Computed values

Compound, Space group, System, Theory, Result, observed
AlB2-type YB₂, -, under 12 GPa, DFT (PBEsol), resistivity from phonons at 300 K (in the basal plane) 10.67 μΩ cm; resistivity from phonons at 300 K (along c) 13.82 μΩ cm; electron-phonon coupling constant λ 0.375; electrons' mean free path at 300 K 10.99 nm, "YB2 (P6/mmm) at ambient pressure: resistivity 39 μΩ cm (single crystal, in the basal plane, 293 K), resistivity 39 μΩ cm (300 K)"
antiperovskite Sc₃AlC, -, -, DFT (r2SCAN), formation energy -0.7 eV per atom, -
Cu, Fm-3m, -, WC, density of states within about 0.4 eV of the Fermi level 0.329 states/eV per atom, -
Ba2ZnN2, I4/mmm, -, DFT (PBEsol), elastic constant C33 135.2 GPa; elastic constant C44 14.74 GPa; Poisson's ratio (Hill average) 0.315; longitudinal speed of sound in a polycrystal 4.095 km/s; transverse speed of sound in a polycrystal 2.127 km/s; elastic Debye temperature 253.2 K, -
cubic perovskite CsCaBr3, Pm-3m, -, DFT (PBE), mean electron effective mass 0.34 electron masses, -
rhombohedral Al₄C₃, R3̄m, -0.5% biaxial strain parallel to (0001), DFT (PBEsol), lattice constant a 3.321 Å; lattice constant c 25.02 Å; density 3.002 g/cm³; mean distance to the nearest neighbour 1.962 Å; shortest distance from Al to its first shell of neighbours 1.919 Å; longest distance from Al to its first shell of neighbours 2.173 Å, "unstrained Al4C3 (D71, R-3m): a = 3.33, c = 24.94 Å; unstrained Al4C3 (hexagonal, R-3m): density 2.95 g/cm³ (298 K)"
ordered ZnS₀.₅Se₀.₅, P4̄m2, +1.5% biaxial strain parallel to (001), DFT (PBEsol), "elastic constant C33 88.85 GPa; elastic constant C44 43.19 GPa; energy relative to the unstrained cell 2.021 meV/atom; mean in-plane stress, positive in tension 1.193 GPa; Poisson's ratio (Hill average) 0.302; longitudinal speed of sound in a polycrystal 4.793 km/s", -
Ti₂HfCN₂, I4/mmm, -, DFT (PBEsol), density of states within about 0.2 eV of the Fermi level 0.363 states/eV per atom; shear modulus (Hill average) 197.0 GPa; Young's modulus (Hill average) 476.5 GPa; elastic constant C11 501.5 GPa; elastic constant C12 171.0 GPa; elastic constant C13 119.8 GPa, -